Calculated properties

orthorhombic InS in Pnnm, #58
functional: PBE0
calculated smallest direct gap: 2.956 eV
lab value: smallest direct gap = 2.58 eV (orthorhombic, single crystal, 10 K, optical absorption)

hexagonal WO$_{3}$ in P6/mmm, #191, uniaxial [0001] strain of -0.8%
functional: HSE06@PBE
calculated smallest direct gap: 2.951 eV
lab value: unstrained WO3 (P21/c): smallest direct gap = 3.5 eV (direct optical gap, photoelectrochemical)

cubic PbTiO$_{3}$ in Pm$\bar{3}$m, #221, Pm-3m starting model
functional: PBEsol
lowest optical phonon at the zone centre (negative if imaginary): -147.0 cm⁻¹
mean electronic relative permittivity: 8.634
lab value: PbTiO3 (P4mm): electronic permittivity = 6.25

Na2 Te4 Zn3 in P$\bar{4}$3m, #215, (111) in-plane biaxial strain of +0.5%
functional: HSE06@PBE
calculated smallest direct gap: 1.850 eV